Computed values

Formula, Symmetry, expt., Method, Remark, Result
N3WY, R3c, -, HSE06, -, calculated minimum direct band gap 2.60 eV; calculated energy gap including spin-orbit interaction 2.34 eV
AlF6LiNa2, I4_122, -, r2SCAN+rVV10, -, calculated minimum direct band gap 7.74 eV
NaSbTe2, R-3m, "NaSbTe2 (alloy, Fm-3m): band gap = 0.47 eV; NaSbTe2 (cubic, Fm-3m): density = 5.24 g/cm³ (calculated from lattice parameters; quenched, metastable)", HSE06, -, calculated minimum direct band gap 1.51 eV; volumetric mass density 5.27 g/cm^3; decomposition energy (negative if stable) 8 meV/atom
Cl6Cs2GePb, R3, -, HSE06, -, calculated minimum direct band gap 2.69 eV
CuBe2BTe4, I-4, -, HSE06, -, calculated minimum direct band gap 1.97 eV
Ba2BiO6Ta, I4/m, "Ba2BiO6Ta (R-3): band gap = 3.2 eV (film, 40 nm, optical absorption)", HSE06, -, calculated minimum direct band gap 3.77 eV
CsCl-type thallium chloride, -, "smallest direct gap = 3.42 eV, band gap = 3.2 eV (cubic)", HSE06, -, calculated minimum direct band gap 2.73 eV; calculated energy gap including spin-orbit interaction 2.22 eV
La2MgTiO6 (lanthanum magnesium titanate), P2_1/m, -, HSE06, -, calculated minimum direct band gap 4.55 eV
Li8SnO6 (octalithium stannate), R-3, -, r2SCAN+rVV10, -, calculated minimum direct band gap 4.97 eV
AgAuCl4 (silver tetrachloroaurate), C2/c, -, HSE06, -, calculated minimum direct band gap 1.98 eV
NdTiNbO6, P21/c, -, HSE06, 4f levels left out, calculated minimum direct band gap 4.38 eV
SeO2 (selenium dioxide), P2_12_12_1, -, HSE06, -, calculated minimum direct band gap 4.81 eV
InPaPt, F-43m, -, HSE06, -, calculated minimum direct band gap 0.90 eV
F12H8K2Pd, P-1, -, HSE06, -, calculated minimum direct band gap 3.99 eV
O3PoRa, P2_1/c, -, r2SCAN+rVV10, -, calculated minimum direct band gap 1.20 eV
BaNaP, P4/nmm, -, HSE06, -, calculated minimum direct band gap 1.17 eV